First-principles data

Formula & Symmetry & Case & lab value & Theory & Formation energy [eV atom⁻¹] \\
\hline
TiCoGa5 & P4/mmm & - & - & BEEF-vdW & -0.28 \\
sodium yttrium sulfide (NaYS2) & R-3m & - & - & r2SCAN & -2.15 \\
Pb2LaF7 & I4 & - & - & r2SCAN & -3.32 \\
K2Tl10U3O15 & Cm & - & - & PBEsol & -1.76 \\
β-yttrium disilicate & C2/m & - & - & LDA & -3.58 \\
NaBH3 & P63mc & - & - & r2SCAN & -0.35 \\
Nb4B8H & Cm & nonmagnetic calculation & - & r2SCAN & -0.52 \\
Lu2Pd & I4/mmm & - & - & r2SCAN & -0.58 \\
GdPdSb2 & P4/nmm & - & - & r2SCAN & -0.87 \\
SnSb2Te4 & R-3m & - & formation enthalpy = -140.4 kJ/mol (298 K, EMF) & r²SCAN+rVV10 & -0.18 \\
ZnMo3S4 & P1 & - & - & r²SCAN+rVV10 & -0.78 \\
CsLuS2 & R-3m & - & - & r²SCAN+rVV10 & -2.13 \\
Cs6LaSc(AsO4)4 & Pm & - & - & r2SCAN & -2.17 \\
LaRu2RhB2 & Cmmm & - & - & r2SCAN & -0.57 \\
Nb4VSn2Si & I4/mcm & - & - & r2SCAN & -0.40 \\
Hf3In2N2 & R-3m & - & - & r2SCAN & -1.11 \\
D022 TaPd3 & I4/mmm & - & formation enthalpy = -144.4 kJ/mol (direct synthesis calorimetry at 1473 K) & r²SCAN+rVV10 & -0.49 \\
GdCo3 & R-3m & - & - & r2SCAN & -0.08 \\
K2La4Ti4O15 & P4/mmm & - & - & r2SCAN & -3.36 \\
Ba2CaH6 & I4/mmm & - & - & r2SCAN & -0.58 \\
Cs2LiPt3Ga4 & I4/mmm & - & - & PBE & -0.48 \\
Rb2SnGeO3 & P2_13 & - & - & r2SCAN & -1.57 \\
ZrPdPt & I4mm & - & - & r²SCAN+rVV10 & -0.96 \\
Y6WO12 & R-3 & - & formation enthalpy = -6694 kJ/mol & r2SCAN & -3.63 \\
TlNiF7 & P2_1 & - & - & r²SCAN+U & -1.71 \\
LaPtCuPb2 & P4/nmm & - & - & r2SCAN & -0.50 \\
Hf2Cu2In & P4/mbm & - & - & r2SCAN & -0.27 \\
CaThSc2Si2 & P4/nmm & - & - & r2SCAN & -0.60 \\
zinc-blende HgSe & F-43m & - & formation enthalpy = -10.4 kcal/mol (298 K) & PBE & -0.22 \\
Tl2MgBr4 & I4/mmm & - & - & r2SCAN & -1.27 \\
Ba2LaNbO5(O2) & Fmm2 & nonmagnetic calculation & - & r2SCAN & -2.92 \\
LaInS3 & Pnma & - & - & r2SCAN & -1.63 \\